Computed values

HSE06 run on LiNCO [Pm] finished: strong-absorption onset (α = 10 μm⁻¹) = 6.161 eV, optical reflectivity at a wavelength of 589 nm = 8.484 %, 589 nm refractive index = 1.822, optical constant k at λ = 589 nm = 0.000, 193 nm refractive index = 2.737, optical constant k at λ = 193 nm = 0.488
PBEsol run on orthorhombic LiAlSe2 [Aem2] finished: strong-absorption onset (α = 10 μm⁻¹) = 3.436 eV, optical reflectivity at a wavelength of 589 nm = 20.37 %, 589 nm refractive index = 2.645, optical constant k at λ = 589 nm = 0.015, 193 nm refractive index = 2.204, optical constant k at λ = 193 nm = 1.938
M11 run on NaCl-type MgTe, uniaxial strain ∥ [001]: +1%, transverse dimensions constant finished: strong-absorption onset (α = 10 μm⁻¹) = 8.070 eV, optical reflectivity at a wavelength of 589 nm = 12.85 %, 589 nm refractive index = 2.118, optical constant k at λ = 589 nm = 0.000, 193 nm refractive index = 2.548, optical constant k at λ = 193 nm = 0.000
PBEsol run on orthorhombic SrB2O4 [Cccm], keeping the CaB2O4 lattice finished: strong-absorption onset (α = 10 μm⁻¹) = 8.783 eV, optical reflectivity at a wavelength of 589 nm = 8.038 %, 589 nm refractive index = 1.791, optical constant k at λ = 589 nm = 0.000, 193 nm refractive index = 1.984, optical constant k at λ = 193 nm = 0.055; vs experimental value: unstrained SrB2O4 (Pbcn): refractive index 1.66 (powder, at 589 nm, greatest principal value, grain immersion)
PBEsol run on beta-MoSi2, uniaxial strain ∥ [11-20]: -0.5% finished: strong-absorption onset (α = 10 μm⁻¹) = 1.213 eV, optical reflectivity at a wavelength of 589 nm = 55.25 %, 589 nm refractive index = 5.049, optical constant k at λ = 589 nm = 2.923, 193 nm refractive index = 2.158, optical constant k at λ = 193 nm = 3.684; vs experimental value: unstrained MoSi2 (C11b, I4/mmm): refractive index 2.282 (single crystal, at 288.3 nm, along c, ellipsometry)
r²SCAN run on orthorhombic CsMgZn3As3 [Pmm2] finished: strong-absorption onset (α = 10 μm⁻¹) = 2.324 eV, optical reflectivity at a wavelength of 589 nm = 33.82 %, 589 nm refractive index = 3.755, optical constant k at λ = 589 nm = 0.292, 193 nm refractive index = 1.014, optical constant k at λ = 193 nm = 2.149
DD-RSH-CAM run on palmierite-type Ba3V2O8, uniaxial strain ∥ [1-100]: +1% finished: strong-absorption onset (α = 10 μm⁻¹) = 7.228 eV, optical reflectivity at a wavelength of 589 nm = 9.049 %, 589 nm refractive index = 1.861, optical constant k at λ = 589 nm = 0.000, 193 nm refractive index = 2.233, optical constant k at λ = 193 nm = 0.000
r²SCAN run on orthorhombic KCO2H [Cmcm], +2% equibiaxial strain in (100) finished: strong-absorption onset (α = 10 μm⁻¹) = 5.981 eV, optical reflectivity at a wavelength of 589 nm = 4.645 %, 589 nm refractive index = 1.550, optical constant k at λ = 589 nm = 0.000, 193 nm refractive index = 1.974, optical constant k at λ = 193 nm = 0.637
rev-vdW-DF2 run on rhombohedral Lu2S3 [R-3m] finished: strong-absorption onset (α = 10 μm⁻¹) = 2.817 eV, optical reflectivity at a wavelength of 589 nm = 24.26 %, 589 nm refractive index = 2.941, optical constant k at λ = 589 nm = 0.000, 193 nm refractive index = 2.121, optical constant k at λ = 193 nm = 1.788
AM05 run on tetragonal SiGe [P-4m2], +1.5% equibiaxial strain in (100) finished: strong-absorption onset (α = 10 μm⁻¹) = 1.744 eV, optical reflectivity at a wavelength of 589 nm = 47.68 %, 589 nm refractive index = 5.075, optical constant k at λ = 589 nm = 1.377, 193 nm refractive index = 0.700, optical constant k at λ = 193 nm = 2.545
evGW0@r2SCAN run on alpha-YSF [P4/nmm] finished: strong-absorption onset (α = 10 μm⁻¹) = 4.776 eV, optical reflectivity at a wavelength of 589 nm = 16.67 %, 589 nm refractive index = 2.380, optical constant k at λ = 589 nm = 0.000, 193 nm refractive index = 3.073, optical constant k at λ = 193 nm = 1.074
PBEsol run on tetragonal Mg2Ti2Ir2InAl [P-4m2], (001) in-plane biaxial strain of +1%, no out-of-plane cell relaxation finished: strong-absorption onset (α = 10 μm⁻¹) = 1.336 eV, optical reflectivity at a wavelength of 589 nm = 61.85 %, 589 nm refractive index = 4.476, optical constant k at λ = 589 nm = 4.117, 193 nm refractive index = 1.686, optical constant k at λ = 193 nm = 2.494